{"compound": "Ti4RhPd", "space_group": "Cmmm", "method": "r²SCAN", "formation energy [eV/atom]": -0.55}
{"compound": "B5MoRu2", "space_group": "No. 187", "method": "r²SCAN", "formation energy [eV/atom]": -0.33}
{"compound": "GeSi", "space_group": "No. 187", "method": "r²SCAN", "formation energy [eV/atom]": 0.02}
{"compound": "tetragonal potassium azide", "method": "HSE06", "formation energy [eV/atom]": -0.06, "measured": "formation enthalpy 1.381 kJ/mol (thermochemical measurement)"}
{"compound": "Li2V8Au3H7", "space_group": "I-4m2", "method": "r²SCAN", "formation energy [eV/atom]": -0.20}
{"compound": "H3Pd2Sr", "space_group": "No. 71", "system": "without spin polarization", "method": "r²SCAN", "formation energy [eV/atom]": -0.47}
{"compound": "Cl3In2S", "space_group": "No. 166", "method": "r²SCAN+rVV10", "formation energy [eV/atom]": -1.10}
{"compound": "AlLiMg2S4", "space_group": "No. 156", "method": "r²SCAN", "formation energy [eV/atom]": -1.50}
{"compound": "Na2Zn2AsP", "space_group": "P-6m2", "method": "PBEsol", "formation energy [eV/atom]": -0.39}
{"compound": "AlC2GeNb4", "space_group": "No. 187", "method": "r²SCAN", "formation energy [eV/atom]": -0.58}
{"compound": "Na2Sr2Hg", "space_group": "P4/nmm", "method": "r²SCAN", "formation energy [eV/atom]": -0.25}
{"compound": "paraelectric lithium metatantalate", "method": "HSE06", "formation energy [eV/atom]": -2.79, "measured": "LiTaO3 (hexagonal, R3c): formation enthalpy -1419.2 kJ/mol (298 K)"}
{"compound": "Bi2CdSr", "space_group": "No. 139", "method": "r²SCAN+rVV10", "formation energy [eV/atom]": -0.59}
{"compound": "Rh2YZn3", "space_group": "No. 28", "method": "r²SCAN", "formation energy [eV/atom]": -0.57}
{"compound": "La3Te2S2", "space_group": "I213", "method": "r²SCAN+rVV10", "formation energy [eV/atom]": -2.07}
{"compound": "GeSbTi", "space_group": "No. 129", "method": "r²SCAN", "formation energy [eV/atom]": -0.45}
{"compound": "LiSbSe2", "space_group": "No. 8", "method": "r²SCAN+rVV10", "formation energy [eV/atom]": -0.71}
{"compound": "PRu2SiYb", "space_group": "No. 107", "method": "r²SCAN", "formation energy [eV/atom]": -1.03}
{"compound": "ScPd3Ag", "space_group": "Cmmm", "method": "r²SCAN", "formation energy [eV/atom]": -0.67}
{"compound": "Cd2GeO4 (cadmium orthogermanate)", "space_group": "No. 139", "method": "HSE06", "formation energy [eV/atom]": -1.17}
{"compound": "Br2PY2", "space_group": "No. 164", "method": "r²SCAN+rVV10", "formation energy [eV/atom]": -2.03}
{"compound": "BaBeO4Ti", "space_group": "No. 143", "method": "r²SCAN+rVV10", "formation energy [eV/atom]": -3.21}
{"compound": "ThBeSi", "space_group": "P63/mmc", "method": "r²SCAN", "formation energy [eV/atom]": -0.69}
{"compound": "NiScSi3", "space_group": "No. 65", "method": "r²SCAN", "formation energy [eV/atom]": -0.64}
{"compound": "As2LiNaTe4", "space_group": "No. 166", "method": "r²SCAN+rVV10", "formation energy [eV/atom]": -0.40}
{"compound": "I3LiPd4Si", "space_group": "No. 123", "method": "r²SCAN+rVV10", "formation energy [eV/atom]": -0.57}
{"compound": "Rh2S3 (rhodium sesquisulfide)", "space_group": "No. 11", "method": "r²SCAN", "formation energy [eV/atom]": -0.56, "measured": "Rh2S3 (Pbcn): formation enthalpy -262.8 kJ/mol (298 K)"}
{"compound": "Ag2Na2Sn", "space_group": "No. 166", "method": "PBEsol", "formation energy [eV/atom]": -0.08}
{"compound": "AuK4Li", "space_group": "No. 129", "system": "without spin polarization", "method": "r²SCAN", "formation energy [eV/atom]": -0.14}
{"compound": "O6Pb3Sr", "space_group": "No. 146", "method": "r²SCAN", "formation energy [eV/atom]": -1.49}
{"compound": "SrHF (strontium hydride fluoride)", "space_group": "No. 131", "method": "optB86b-vdW", "formation energy [eV/atom]": -2.35}
{"compound": "LiGeBr3", "space_group": "Pna21", "method": "r²SCAN", "formation energy [eV/atom]": -1.00}